| crystal | symmetry | system | theory | remark | result | experimental value |
|---|---|---|---|---|---|---|
| In2B2N3As | Cm | under an applied pressure of 7.5 GPa | PBE | - | maximum distance from As to its first-shell neighbors 2.122 angstrom; relative volume variation -5.557 % | - |
| ordered Mo0.5W0.5Te2 | P-6m2 | - | LDA | doubtful | m_h* (harmonic average over directions) 1.449 mₑ | - |
| ScNbVMo | Pm | - | PW91 | doubtful: it includes the strain energy of another functional's geometry | formation energy from the elements 0.1 eV per atom | - |
| ordered PbSi1.5Ge2.5 | I-4m2 | - | SCAN | doubtful: it includes the strain energy of another functional's geometry | formation energy from the elements 0.2 eV per atom | - |
| CoAgNi | P3m1 | - | vdW-DF-cx | doubtful | total magnetic moment per atom 0.0 μB per atom | - |
| InAl2PAs2 | I-4m2 | under an applied pressure of 2 GPa | r²SCAN | - | volume 23 Å³/atom | - |
| InGeSbTe4 | I-4m2 | - | PET-OMAD-S (machine-learned potential) | - | volume 30 Å³/atom | - |
| FeSi-type RuSi | - | - | GW (G₀W₀@PBE) | doubtful: the step to a band edge, which was taken from another method's bands, may not hold here | calculated VBM–CBM gap 0.3 eV | band gap = 0.26 eV (electrical transport) |
| HfSnTe4 | Imma | - | MACE-MPA-0 (machine-learned potential) | - | lowest zone-center optical phonon frequency (negative if imaginary) 20.14 cm-1 | - |
| WMoO6 | Pmc21 | - | rev-vdW-DF2 | - | volume 13 Å³/atom | - |
| MnVO4 | P21/c | biaxially strained by +2.4% in the (010) plane | PBE | - | volume 10 Å³/atom | - |
| Bi2AlFeO6 | R3 | [0001] axis strained uniaxially by +3% | PBEsol | not the ground state | ⟨ε_⊥⟩ -0.412 % | - |
| MgEu | Pm-3m | -3% axial strain along [001] at fixed cross-section | PET-OMat-S (machine-learned potential) | - | energy difference ΔE with respect to the unstrained lattice 2.750 meV atom⁻¹; uniaxial tensile stress (negative in compression) -0.943 GPa | - |
| ScBN2 | P-6m2 | - | MACE-MPA-0 (machine-learned potential) | doubtful: it includes the strain energy of another functional's geometry | formation energy from the elements -0.1 eV per atom | - |
| La2PbSnO6 | R-3 | - | SevenNet-0 (machine-learned potential) | - | isotropic shear modulus μ (Hill approximation) 35.49 GPa; VRH Young's modulus 92.88 GPa; C11 175.4 GPa; C12 94.75 GPa; C13 37.47 GPa; C33 96.98 GPa | - |
| Ga3Al4As7 | R3m | R3m-ordered, unlike-pair fraction 43% | r²SCAN+rVV10 | doubtful: it includes the strain energy of another functional's geometry | E_rel (reference: R3m ordering, 29% unlike pairs) 0.793 meV atom⁻¹ | - |